Calculated properties

Compound & Space group & experiment & Method & Volume [Å³/atom] \\
\hline
Ag$_{2}$BeGeS$_{4}$ & I$\bar{4}$, no. 82 & - & DFT (r2SCAN) & 19.8 \\
Li$_{2}$O$_{5}$Si$_{2}$ & Pbcn, no. 60 & volume 11.06 Å³/atom (diffraction) & hybrid DFT (HSE06) & 11.1 \\
CuLaSi$_{3}$Sr & Cmmm, no. 65 & - & DFT (r2SCAN) & 21.9 \\
Bi$_{4}$In$_{4}$K$_{3}$ & Immm, no. 71 & - & r²SCAN+rVV10 & 34.3 \\
Ba$_{3}$In$_{4}$Pt$_{4}$ & Immm, no. 71 & - & DFT (r2SCAN) & 25.3 \\
Zn2Al2O5 & R3m & - & DFT (r2SCAN) & 10.2 \\
Ac$_{5}$Ir$_{2}$O$_{12}$ & C2/m, no. 12 & - & DFT (r2SCAN) & 16.8 \\
AlSe$_{3}$Si & P$\bar{3}$1m, no. 162 & - & r²SCAN+rVV10 & 22.8 \\
O$_{6}$Ta$_{2}$Zn & Imm2, no. 44 & O6Ta2Zn (Pbcn): volume 11.32 Å³/atom (diffraction) & r²SCAN+rVV10 & 11.9 \\
Al$_{2}$Mn$_{3}$O$_{8}$ & C2/m, no. 12 & - & r²SCAN+U & 10.2 \\
Ag$_{5}$Au$_{3}$S$_{4}$ & P1, no. 1 & - & DFT (r2SCAN) & 22.6 \\
CsMgSbTe3 & Cmc21 & - & r²SCAN+rVV10 & 37.1 \\
orthorhombic PdSe$_{2}$ & Pbca, no. 61 & volume 21.20 Å³/atom (diffraction) & r²SCAN+rVV10 & 21.9 \\
Bi$_{3}$PTe$_{2}$ & C2/c, no. 15 & - & r²SCAN+rVV10 & 30.1 \\
Ta4Ga2C & Pbam & - & DFT (r2SCAN) & 15.7 \\
zircon-type LuVO4 & I41/amd & volume 12.80 Å³/atom (298 K, diffraction) & HSE06+D3 & 12.5 \\
As$_{2}$Sc$_{3}$Se & Immm, no. 71 & - & DFT (r2SCAN) & 20.5 \\
AgMg$_{2}$Rh & P4/mmm, no. 123 & - & DFT (r2SCAN) & 16.3 \\
Cs$_{2}$RbErO$_{3}$ & #12 & - & r²SCAN+rVV10 & 24.9 \\
Ag$_{4}$Se$_{3}$Tl & P4/mmm, no. 123 & - & r²SCAN+rVV10 & 23.0 \\
Ce$_{2}$Sb & I4/mmm, no. 139 & volume 30.65 Å³/atom (293 K, diffraction) & DFT (r2SCAN) & 31.1 \\
Co$_{4}$Ni$_{3}$ & R3, no. 146 & - & r²SCAN+rVV10 & 10.5 \\
Cl$_{3}$Ge$_{2}$La$_{4}$ & P$\bar{3}$m1, no. 164 & - & rev-vdW-DF2 & 29.3 \\
MoTi$_{2}$Zn & P4/mmm, no. 123 & - & r²SCAN+rVV10 & 15.5 \\